GGA-PBEsol predicts that AlN [#160] (at 7.5 GPa) (remark: without LO-TO splitting) has a highest zone-center phonon of 876 cm-1. Measurements on AlN (F-43m) find a highest zone-centre phonon of 646 cm⁻¹ (film, infrared spectroscopic ellipsometry).
r²SCAN+D4 predicts that AlInO2 [I4mm] (-1% uniaxial strain along [110]) (remark: without LO-TO splitting) has a highest zone-center phonon of 666 cm-1.
PET-OMat-S (machine-learned potential) predicts that WC-type TaC [P-6m2] (+1.12% shear strain between [11-20] and [1-100]) (remark: without LO-TO splitting) has a highest zone-center phonon of 492 cm-1.
SevenNet-0 (machine-learned potential) predicts that InSc3Sr2O8 [#8] (remark: without LO-TO splitting) has a highest zone-center phonon of 630 cm-1.
r²SCAN+D3(BJ) gives Zr3S2Se4 [P3m1] (on the lattice of Ti3S2Se4) (remark: without LO-TO splitting) a highest zone-center phonon of 373 cm-1.
GGA-PBEsol predicts that BiRbSeTe [#160] (remark: without LO-TO splitting) has a highest zone-center phonon of 143 cm-1.
GFN1-xTB (tight binding) predicts that ordered Ga0.8Al0.2N [#160] (remark: without LO-TO splitting) has a highest zone-center phonon of 528 cm-1.
MACE-MPA-0 (machine-learned potential) gives Zr4Si2CN [P-3m1] (-2.25% biaxial strain in the (0001) plane, other dimensions held) (remark: without LO-TO splitting) a highest zone-center phonon of 479 cm-1.
SevenNet-l3i5 (machine-learned potential) gives PtCoBaP2 [#119] (at the lattice parameters of BaCoNiP2) (remark: without LO-TO splitting) a highest zone-center phonon of 356 cm-1.
GGA-PBEsol predicts that Au2BaP4 [#70] (remark: without LO-TO splitting) has a highest zone-center phonon of 441 cm-1.
HSE gives Heusler AlCo2Ta (uniaxial strain ε = -1.5% along [110]) (remark: without LO-TO splitting) a highest zone-center phonon of 332 cm-1.
HSE predicts that Ti2PdAl3 [R-3m] (remark: without LO-TO splitting) has a highest zone-center phonon of 512 cm-1.
GGA-PBEsol predicts that PtSrTeO6 [#149] (under biaxial strain of -4.5% in the (0001) plane, other dimensions fixed) (remark: without LO-TO splitting) has a highest zone-center phonon of 707 cm-1.
MACE-MPA-0 (machine-learned potential) gives SrRhSn [P4/nmm] (+2% uniaxial strain along [110]) (remark: without LO-TO splitting) a highest zone-center phonon of 162 cm-1.
HISS predicts that hexagonal VSi2 (remark: without LO-TO splitting) has a highest zone-center phonon of 471 cm-1.
PET-OMat-S (machine-learned potential) gives V4TaHf [#216] (remark: without LO-TO splitting) a highest zone-center phonon of 308 cm-1.
SevenNet-0 (machine-learned potential) predicts that AgRuSc2C [#123] (remark: without LO-TO splitting) has a highest zone-center phonon of 691 cm-1.
GGA-PBEsol gives AlAg2Pd2 [#139] (remark: without LO-TO splitting) a highest zone-center phonon of 337 cm-1.
MACE-MPA-0 (machine-learned potential) predicts that HfY2N3 [#139] (remark: without LO-TO splitting) has a highest zone-center phonon of 523 cm-1.
AM05 predicts that Ba2PCl [#166] (remark: without LO-TO splitting) has a highest zone-center phonon of 222 cm-1.
PET-OMat-S (machine-learned potential) gives In3Y6PN2 [#12] (at the lattice parameters of Sc6In3PN2) (remark: without LO-TO splitting) a highest zone-center phonon of 486 cm-1.
r²SCAN+D3(BJ) gives SbBr3 [P-1] (at 3 GPa) (remark: without LO-TO splitting) a highest zone-center phonon of 206 cm-1.
r²SCAN+D3(BJ) predicts that Ga2MgSe4 [#166] (remark: without LO-TO splitting) has a highest zone-center phonon of 331 cm-1.
PET-MAD-S 1.6 (machine-learned potential) gives Mg2CaS3 [#164] (remark: without LO-TO splitting) a highest zone-center phonon of 377 cm-1.